Computed values

tantalum niobium nitride (TaNbN₂) (space group Imm2, orthorhombic), ordered, space group Imm2, 75% unlike pairs by DFT-PBE => lattice parameter along the a axis 5.782 Å, b lattice parameter 8.867 Å, unit-cell edge length c 5.119 Å, density 11.46 g/cm3, mean nearest-neighbour distance 2.235 Å
MoN (space group P63/mmc), +2.4% uniaxial strain along [0001] by DFT-PBEsol (remark: doubtful: the average over energy may be far from the value at the Fermi level itself, and can even change the other way) => electronic DOS in a window of about ±0.2 eV centered on the Fermi energy 0.394 states/eV per atom
Sr2Cu3O4Cl2 (space group I4/mmm) by DFT (LDA) => lattice parameter along the a axis 5.348 Å, unit-cell edge length c 12.34 Å, density 4.713 g/cm3, mean nearest-neighbour distance 2.214 Å; vs measured: a = 5.457, c = 12.52 Å
hafnium niobium carbide (HfNbC₂) (space group P4/mmm, tetragonal) by WC => electronic DOS in a window of about ±0.2 eV centered on the Fermi energy 0.304 states/eV per atom, average band velocity magnitude at E_F 6.999 10⁵ m/s
ScInO3 (space group R32) by DFT-PBE => volume 12.7 Å³ per atom
tin iron niobium oxide (Sn₂FeNbO₆) (space group P4/mmm, tetragonal) by DFT-PBE (remark: doubtful) => heat of formation -1.75 eV per atom
1T-SnSe₂, at 8 GPa by PBE+rVV10L => volume 22.5 Å³ per atom; vs measured: SnSe2 (P-3m1) at ambient pressure: volume = 25.74 Å³/atom (diffraction)
PbSiGe₂ (space group P4̄m2, tetragonal) by PET-OMAD-S (machine-learned potential) => C44 31.85 GPa